First-principles data

PtAg4 (space group Immm) was studied in DFT-PBE, where its density of states within about 0.2 eV of the Fermi level equals 0.323 states/eV per atom.
Within PET-OMat-S (machine-learned potential), Sc3AlGe (space group #221) (remark: without LO-TO splitting) is found to have a highest zone-center phonon of 371 cm-1.
A nanosheet of MnBi2Te4 (+2% biaxial strain in its plane) was studied in RPBE, where its ionization potential equals 4.85 eV.
Within PET-OMat-S (machine-learned potential), perovskite KZnF3 (space group #221) (+1% uniaxial strain along [001]) is found to have an energy relative to the unstrained cell of 0.365 meV/atom and a uniaxial stress, positive in tension of 0.841 GPa.
SiGe (space group Pmna) (-3% biaxial strain in the (001) plane) was studied in DFT (LDA), where its computed band gap equals 0.00 eV. Experimentally, Si0.5Ge0.5 (alloy, amorphous) has an optical gap of 1.45 eV (film, hydrogenated a-Si,Ge:H, about 50 at.% Ge, glow discharge, Tauc plot).
MgCdGa4O8 (space group #216) (-1% biaxial strain in the (001) plane) was studied in HSE06@PBE, where its computed smallest direct gap equals 3.651 eV.
Within DFT-PBE, rock-salt PbS is found to have a lattice constant a of 6.007 Å, a density of 7.330 g/cm³, a mean distance to the nearest neighbour of 3.004 Å, a shortest distance from Pb to its first shell of neighbours of 3.004 Å and a longest distance from Pb to its first shell of neighbours of 3.004 Å. Experiment gives PbS (Fm-3m) a = 5.94 Å (295 K, synchrotron X-ray powder diffraction) and a density of 7.5 g/cm³ (300 K).
Within DFT-PBE, TaMoIrCo5 (space group #38) is found to have a formation energy of -0.20 eV/atom.